Computed values

ZnBeSeTe (space group R3m), uniaxially strained by +4.5% along [1-100] by r2SCAN => volume 23.2 Å^3/atom
Zr2CuAs3 (space group P-4m2) by PET-OMat-S (machine-learned potential) => volume 18.7 Å^3/atom
Ag2Ge2Si2As5P (space group P1) by r2SCAN => volume 22.5 Å^3/atom
β-Cu2HgI4 (space group I-42m), +3% uniaxial strain along [001] by r2SCAN => volume 33.8 Å^3/atom; vs measured: unstrained Cu2HgI4 (I-42m): volume = 32.45 Å³/atom (diffraction)
Sc2HfCu2 (space group P-3m1) by PET-MAD-S 1.6 (machine-learned potential) => volume 19.3 Å^3/atom
Sn2CaGe2 (space group C2/m) by r2SCAN => volume 26.4 Å^3/atom
SrInSn (space group P63mc) by PET-OMat-S (machine-learned potential) => volume 31.0 Å^3/atom
CuMoTi2 (space group Fm-3m) by r2SCAN => volume 14.9 Å^3/atom
Hg5S2Se2Te (space group R3m) by PBEsol => volume 28.5 Å^3/atom
ZrTiSb (space group P4/nmm) by HSE06 => volume 20.3 Å^3/atom
AcLaLi4K2As4 (space group C2/m) by r2SCAN => volume 25.4 Å^3/atom
VW2B2 (space group P4/mbm) by r²SCAN-L => volume 10.9 Å^3/atom
In2Al5P3As4 (space group R3m) by LDA => volume 22.7 Å^3/atom
NbZr2HfN4 (space group Pmmm) by BEEF-vdW => volume 11.8 Å^3/atom
lithium peroxide (space group P-62m), under an applied pressure of 6 GPa by LAK => volume 7.7 Å^3/atom; vs measured: LiO (P63/mmc) at ambient pressure: volume = 8.37 Å³/atom (diffraction)
SnSr6SiO2 (space group Fm-3m) by MACE-MPA-0 (machine-learned potential) => volume 26.6 Å^3/atom